Calculated properties

WC run on MgRuIrGe (magnesium ruthenium iridium germanide) in F-43m, (110) face, 8.5 Å film finished: calculated band gap = 0.00 eV
DFT-LDA run on BaSnS3 (barium tin sulfide) in Pnma, (010) face, 5.9 Å film finished: calculated band gap = 1.83 eV
hybrid DFT (HSE06) run on BaAg2GeS4 in I222, (001) face, 11.9 Å film finished: calculated band gap = 2.30 eV [measured: bulk BaAg2GeS4 (I-42m): band gap 2.02 eV (powder, UV-Vis-NIR diffuse reflectance)]
DFT (PBEsol) run on SrB2C2 in P4/mbm, (100) face, 8.1 Å film finished: calculated band gap = 0.66 eV
hybrid DFT (HSE06) run on Ag2HgSiS3Se in Cm, (010) face, 7.9 Å film finished: calculated band gap = 2.54 eV
DFT (r2SCAN) run on Ti3MoCo2Ge3 (titanium molybdenum cobalt germanide) in Amm2 finished: calculated band gap = 0.00 eV
DFT (PBEsol) run on zircon-type holmium(III) phosphate, (110) face, 7.3 Å film finished: calculated band gap = 0.48 eV
DFT (PBEsol) run on YBiO4 (yttrium bismuth oxide) in P2/c, (001) face, 8.2 Å film finished: calculated band gap = 1.11 eV